Calculated properties

| formula | symmetry | system | experiment | theory | result |
|---|---|---|---|---|---|
| hexagonal Mo3GaC2 | P63/mmc, #194 | - | - | r2SCAN+rVV10 | density of electronic states g(E) within roughly 0.4 eV on either side of the Fermi level 0.648 states/eV per atom |
| orthorhombic MnSn6 | Cmcm, #63 | - | - | vdW-DF-cx | density of electronic states g(E) within roughly 0.4 eV on either side of the Fermi level 0.617 states/eV per atom; spin polarization around the Fermi energy -14.42 %; maximum atom-resolved spin moment 3.607 μ_B |
| orthorhombic ScCrB4 | Cmmm, #65 | - | - | OFR2 | density of electronic states g(E) within roughly 0.4 eV on either side of the Fermi level 0.238 states/eV per atom |
| TiV3SSe7 | Pm | on the lattice of TiMo3SSe7 | - | rev-vdW-DF2 | density of electronic states g(E) within roughly 0.4 eV on either side of the Fermi level 0.526 states/eV per atom; spin polarization around the Fermi energy 12.65 %; maximum atom-resolved spin moment 0.889 μ_B |
| VPt2 | I41/amd | on the lattice of MnPt2 | - | DFT-r2SCAN | density of electronic states g(E) within roughly 0.4 eV on either side of the Fermi level 0.895 states/eV per atom |
| L12 Ni3Ge | - | - | - | DFT-PBEsol | density of electronic states g(E) within roughly 0.4 eV on either side of the Fermi level 0.678 states/eV per atom |
| La4Zn4Al3In | Pm | - | - | DFT-r2SCAN | density of electronic states g(E) within roughly 0.4 eV on either side of the Fermi level 0.524 states/eV per atom |
| orthorhombic Si5C | Fmmm, #69 | - | - | DFT-r2SCAN | density of electronic states g(E) within roughly 0.4 eV on either side of the Fermi level 0.125 states/eV per atom |
| trigonal PdAg2Cu3Sn6 | P3m1, #156 | uniaxial [0001] strain of -1% | - | DFT-PBEsol | density of electronic states g(E) within roughly 0.4 eV on either side of the Fermi level 0.360 states/eV per atom; E_strain 0.843 meV per atom; longitudinal stress in uniaxial tension (+) or compression (−) -1.238 GPa |
| BeCu2PbSe4 | Ama2 | - | - | PBEsol+D3(BJ) | density of electronic states g(E) within roughly 0.4 eV on either side of the Fermi level 0.421 states/eV per atom |
| orthorhombic ZrNbAl6 | Amm2, #38 | - | - | DFT-PBEsol | density of electronic states g(E) within roughly 0.4 eV on either side of the Fermi level 0.525 states/eV per atom |
| trigonal InHBrI | P3m1, #156 | - | - | rev-vdW-DF2 | density of electronic states g(E) within roughly 0.4 eV on either side of the Fermi level 0.474 states/eV per atom |
| D024 HfPd3 | - | - | - | optPBE-vdW | density of electronic states g(E) within roughly 0.4 eV on either side of the Fermi level 0.168 states/eV per atom |
| tetragonal ScPd2Ni | P4/mmm, #123 | spin-polarized, FM | - | DFT-PBEsol | density of electronic states g(E) within roughly 0.4 eV on either side of the Fermi level 0.938 states/eV per atom; spin polarization around the Fermi energy -12.05 %; maximum atom-resolved spin moment 0.171 μ_B |
| NbWSe5 | P21/m | +2.4% biaxial strain in the (100) plane | - | LAK | density of electronic states g(E) within roughly 0.4 eV on either side of the Fermi level 0.174 states/eV per atom |
| rhombohedral Hf3TiSe8 | R-3m, #166 | cell parameters taken from Hf3TiS8 | - | BEEF-vdW | density of electronic states g(E) within roughly 0.4 eV on either side of the Fermi level 0.199 states/eV per atom |
| CaIrP | Pmc21 | - | - | vdW-DF-cx | density of electronic states g(E) within roughly 0.4 eV on either side of the Fermi level 0.561 states/eV per atom |
| monoclinic Y4ZnPdAu2Al8 | Cm, #8 | - | - | DFT-PBEsol | density of electronic states g(E) within roughly 0.4 eV on either side of the Fermi level 0.371 states/eV per atom |
| hexagonal FeO | P63/mmc, #194 | 120° spiral magnetic order | FeO (Fm-3m): ordered moment 4.03 μB (for Fe, for the composition Fe₀.₉₉O, at 8 K, by neutron diffraction, on a powder) | DFT-PBEsol | density of electronic states g(E) within roughly 0.4 eV on either side of the Fermi level 1.081 states/eV per atom; maximum atom-resolved spin moment 3.364 μ_B |
| ReNb2WSe8 | P-6m2 | - | - | GFN1-xTB (tight binding) | density of electronic states g(E) within roughly 0.4 eV on either side of the Fermi level 0.722 states/eV per atom |
| Zr5Co2SiGe3 | P3m1 | - | - | DFT-r2SCAN | density of electronic states g(E) within roughly 0.4 eV on either side of the Fermi level 0.605 states/eV per atom; spin polarization around the Fermi energy -14.14 %; maximum atom-resolved spin moment 1.547 μ_B |
| trigonal Hf3Zr2Se7Te3 | P3m1, #156 | - | - | HSE06+D3(BJ) | density of electronic states g(E) within roughly 0.4 eV on either side of the Fermi level 0.114 states/eV per atom |
| MnB2 | P6/mmm | +2.4% uniaxial strain along [0001] | unstrained MnB2 (P6/mmm): ordered moment 2.6 μB (powder, for Mn, neutron diffraction) | rVV10+SOC | density of electronic states g(E) within roughly 0.4 eV on either side of the Fermi level 0.285 states/eV per atom; maximum atom-resolved spin moment 2.166 μ_B; magnitude of the largest atomic orbital magnetic moment 0.006 μ_B |
| tetragonal Cu9ZnGa2 | P4/mmm, #123 | - | - | DFT-r2SCAN | density of electronic states g(E) within roughly 0.4 eV on either side of the Fermi level 0.255 states/eV per atom |